When B2 FeCo (Pm-3m) is calculated with PBE, the atomic volume is 11.6 A^3/atom. Experiment gives FeCo (Pm-3m) a volume of 11.66 Å³/atom (diffraction).
When Zr2PbBaO6 (P4/mmm) (+0.5% biaxial strain in the (001) plane) is calculated with LDA, the atomic volume is 14.2 A^3/atom.
When In3GaP4 (R3m) is calculated with GFN1-xTB (tight binding), the atomic volume is 25.3 A^3/atom.
We ran PET-OMat-S (machine-learned potential) on TiVHfN3 (P3m1) and found that its atomic volume is 10.1 A^3/atom.
We ran CHGNet 0.3.0 (machine-learned potential) on ZnMg5O6 (C2/m) (-1.2% uniaxial strain along [100]) and found that its atomic volume is 9.7 A^3/atom.
When WVN2 (R-3m) is calculated with PET-OMAD-S (machine-learned potential) (remark: doubtful: it relaxed to a cell whose proportions differ from the given one's by over 8%), the atomic volume is 9.3 A^3/atom.
We ran PET-OMAD-S+D3(BJ) (machine-learned potential) on Ga5In2P7 (R3m) and found that its atomic volume is 21.0 A^3/atom.
When tantalum pentoxide (Pbam) (-2% biaxial strain in the (001) plane) is calculated with SevenNet-l3i5 (machine-learned potential), the atomic volume is 17.3 A^3/atom. In experiments on unstrained Ta2O5 (Pmmm), the volume is 12.73 Å³/atom (diffraction).
When LiHP2O6 (R32) is calculated with PBEsol, the atomic volume is 6.8 A^3/atom.
We ran r2SCAN on Mo3ZrN4 (P2/m) and found that its atomic volume is 10.5 A^3/atom.
We ran PBE on ZrS2 (I41/amd) and found that its atomic volume is 24.3 A^3/atom.
When FeVC (P3m1) (+0.8% uniaxial strain along [0001]) is calculated with MACE-MPA-0 (machine-learned potential), the atomic volume is 10.0 A^3/atom.
When MoWTiTa (Pmmn) (-3% uniaxial strain along [100]) is calculated with EAM (force field), the atomic volume is 16.6 A^3/atom.
When AgAu (P-6m2) is calculated with MS2, the atomic volume is 17.0 A^3/atom.
When Al2YLaO6 (P4/mmm) (+3% biaxial strain in the (001) plane) is calculated with PBE, the atomic volume is 11.1 A^3/atom.
When HfTi3CP3 (R3m) (-3% uniaxial strain along [0001]) is calculated with revPBE, the atomic volume is 14.8 A^3/atom.